Q: What does r2SCAN meta-GGA give for the (130) surface plane of Mo4VTa (Cmmm)?
A: The surface energy σ is 3.22 J m⁻².

Task: estimate the r2SCAN+rVV10 result for TcHg10SiSe4S8 (P1).
Answer: site magnetic moment (max.) 2.97 μ_B, μ0M 0.00 T and min(E_non-FM) − EFM -21 meV per magnetic atom

Q: What does the study of doping limits (r2SCAN, against HSE06's band edges) give for chalcopyrite zinc silicon diphosphide (I-42d)?
A: The E_pin(p-type) − E_VBM is -0.07 eV, the upper limit of the Fermi level under n-type doping, measured down from the CBM is -0.06 eV and the larger of the n-type and p-type doping limits is -0.06 eV.

Q: What does r2SCAN meta-GGA give for the (102) surface plane of Nb3O4N2 (I4/mcm) (remark: perhaps lowered by a distortion)?
A: The surface energy σ is 0.40 J m⁻².

Task: estimate the DFT (PBEsol) result for Hf3AgB4Bi2 (P-6m2).
Answer: ρ 11.62 g/cm³, energy relative to competing phases 119 meV per atom and electronic density of states at the Fermi level N(EF) 0.32 per eV per atom

Q: What does r2SCAN meta-GGA give for SrTaF7 (P21/m)?
A: The calculated E_gap is 6.30 eV.

Task: estimate the DFT (PBEsol) result for Al2Ti (C2/m).
Answer: calculated E_gap 0.00 eV

Task: estimate the r2SCAN meta-GGA result for Au5V2Ti4C5 (P6_3/mmc).
Answer: G 77 GPa and E 205 GPa

Task: estimate the r2SCAN+rVV10 result for InSmSrSeS3 (Pnma).
Answer: G 35 GPa and E 90 GPa

Task: estimate the r2SCAN meta-GGA result for NiSc (Pm-3m).
Answer: enthalpy of formation -0.47 eV per atom
As measured, NiSc (Pm-3m) has a formation enthalpy of -89.4 kJ/mol (powder, direct synthesis calorimetry).

Task: estimate the r2SCAN meta-GGA result for the (110) surface plane of β-Mn-type Al2Mo3C.
Answer: energy of oxygen adsorption with the regularized-restored SCAN (r²SCAN) functional -1.61 eV, energy of carbon adsorption with the regularized-restored SCAN (r²SCAN) functional 1.73 eV and r2SCAN adsorption energy of C relative to that of O 3.34 eV

Task: estimate the r2SCAN meta-GGA result for the (10-10) surface plane of Y5Si3 (P6_3/mcm).
Answer: surface energy σ 1.39 J m⁻²